Relaxed structures from a DFT study of InAs (F-43m) with N on 1.56% of the As sites (2.8×10²⁰ cm⁻³); periodic array of neutral dopants, at the undoped r2SCAN+rVV10 lattice

They can include metastable forms, forms that only their symmetry keeps from distorting, and reference structures, such as a clean host or a free molecule. Many lattices were held, and may come from another functional.

A doped cell (63 As, 64 In and 1 N atoms), relaxed in r2SCAN on the undoped crystal's lattice:
128
Lattice="0 12.1647 12.1647 12.1647 0 12.1647 12.1647 12.1647 0" pbc="T T T"
In 6.082 6.082 0
In 9.124 9.124 0
As 1.521 1.521 1.507
As 4.561 4.561 1.519
As 7.603 7.603 1.521
As 10.645 10.645 1.519
In 3.034 0.007 3.039
In 0.007 3.034 3.039
In 9.124 6.082 3.041
In 6.082 9.124 3.041
As 4.562 1.52 4.561
As 1.52 4.562 4.561
As 7.604 4.561 4.563
As 4.561 7.604 4.563
As 10.645 7.601 4.563
As 7.601 10.645 4.563
As 13.685 10.644 4.561
As 10.644 13.685 4.561
In 6.084 0.007 6.089
In 3.042 3.042 6.082
In 0.007 6.084 6.089
In 6.086 6.086 6.087
In 9.12 9.12 6.087
In 15.199 9.122 6.089
In 12.164 12.164 6.082
In 9.122 15.199 6.089
As 7.616 1.521 7.603
As 10.718 4.487 7.613
As 4.562 4.562 7.603
As 1.521 7.616 7.603
As 7.603 7.603 7.62
As 13.685 7.59 7.603
As 10.644 10.644 7.603
As 16.727 10.644 7.603
As 4.487 10.718 7.613
As 7.59 13.685 7.603
As 13.685 13.685 7.603
As 10.644 16.727 7.603
In 6.084 3.034 9.117
In 9.16 6.045 9.118
In 3.034 6.084 9.117
In 12.171 9.122 9.117
In 6.045 9.16 9.118
In 9.122 12.171 9.117
In 15.206 12.164 9.124
In 12.164 15.206 9.124
As 10.718 1.531 10.57
As 13.675 4.487 10.57
As 7.605 4.557 10.639
As 4.557 7.605 10.639
As 10.649 7.601 10.639
As 16.726 7.601 10.643
As 7.601 10.649 10.639
As 13.685 10.644 10.645
As 19.769 10.645 10.643
As 1.531 10.718 10.57
As 4.487 13.675 10.57
As 10.644 13.685 10.645
As 16.727 13.685 10.645
As 7.601 16.726 10.643
As 13.685 16.727 10.645
As 10.645 19.769 10.643
In 9.16 3.036 12.128
In 12.17 6.045 12.128
In 3.036 9.16 12.128
In 6.045 12.17 12.128
In 6.082 6.082 12.165
In 9.123 9.123 12.165
In 15.201 9.12 12.168
In 12.171 12.171 12.167
In 18.25 12.169 12.168
In 9.12 15.201 12.168
In 15.199 15.199 12.167
In 12.169 18.25 12.168
As 10.649 4.557 13.683
As 7.603 7.603 13.685
As 13.668 7.603 13.685
As 4.557 10.649 13.683
As 10.649 10.649 13.688
As 16.726 10.645 13.687
As 7.603 13.668 13.685
As 13.685 13.685 13.698
As 19.768 13.702 13.685
As 10.645 16.726 13.687
As 16.721 16.721 13.688
As 13.702 19.768 13.685
In 9.123 6.082 15.206
In 15.201 6.086 15.202
In 6.082 9.123 15.206
In 12.17 9.16 15.243
In 9.16 12.17 15.243
In 15.211 12.159 15.221
In 21.285 12.169 15.202
In 6.086 15.201 15.202
In 12.159 15.211 15.221
In 18.21 15.201 15.243
In 15.201 18.21 15.243
In 12.169 21.285 15.202
As 10.649 7.605 16.731
As 7.605 10.649 16.731
As 19.765 16.721 16.731
As 16.721 19.765 16.731
As 13.675 10.718 16.801
As 10.718 13.675 16.801
As 16.652 13.695 16.801
As 13.695 16.652 16.801
In 15.211 9.138 18.241
In 18.232 12.159 18.241
In 9.138 15.211 18.241
In 12.159 18.232 18.241
In 9.16 9.16 18.252
In 18.21 18.21 18.252
In 12.382 12.382 18.464
In 14.989 14.989 18.464
As 10.718 10.718 19.757
N 13.685 13.685 19.768
As 16.652 16.652 19.757
As 19.768 19.768 19.751
In 14.989 12.382 21.071
In 12.382 14.989 21.071
In 12.159 9.138 21.294
In 9.138 12.159 21.294
In 18.232 15.211 21.294
In 15.211 18.232 21.294
In 21.285 18.25 21.284
In 18.25 21.285 21.284
In 12.159 12.159 24.314
In 15.211 15.211 24.314
